Computed values

When PbCaHf2O6 in I-42m is calculated with WC (remark: doubtful), the electron effective mass is 0.43 m_e.
We ran GFN1-xTB (tight binding) on zincblende indium phosphide in F-43m (-1% biaxial strain parallel to (001)) (remark: without LO-TO splitting) and found that its highest zone-center phonon is 338 cm-1. When unstrained InP (zinc blende (B3), F-43m) is measured, the highest zone-centre phonon is 306.9 cm⁻¹ (confocal micro-Raman).
We ran PBEsol on HfZrTi2Si4 in Pm (-1% biaxial strain in the (001) plane) and found that its density of states within about 0.2 eV of the Fermi level is 0.303 states/eV per atom.
When A15 Ta3Si in Pm-3n (-3% uniaxial strain along [110]) is calculated with PET-OMat-S (machine-learned potential), the volume is 16.7 Å³/atom.
When rhombohedral intermetallic Co₂Al₃ in R-3m is calculated with EAM (force field) (remark: doubtful: it relaxed to a cell whose proportions differ from the given one's by over 8%; without LO-TO splitting), the highest zone-center phonon is 303 cm-1.
When trigonal ordered Mg₂Ge₀.₅Si₀.₅O₄ in P3m1 (+2.25% (10-10) biaxial strain, out-of-plane dimension fixed) is calculated with PBEsol, the mean distance to the nearest neighbour is 1.825 Å, the shortest distance from Mg to its first shell of neighbours is 2.052 Å and the longest distance from Mg to its first shell of neighbours is 2.326 Å.
We ran PBEsol on orthorhombic ordered W₀.₅Mo₀.₅O₃ in Cmcm (-4.5% (001) biaxial strain, out-of-plane dimension fixed) (remark: doubtful) and found that its shortest distance from Mo to its first shell of neighbours is 1.704 Å.
When A7 antimony (P = 6 GPa) is calculated with PBEsol, the mean Fermi velocity is 6.962 10⁵ m/s and the melting point is 689.2 K. Experimentally, Sb (R-3m) at ambient pressure has a melting point of 630.5 °C (freezing point).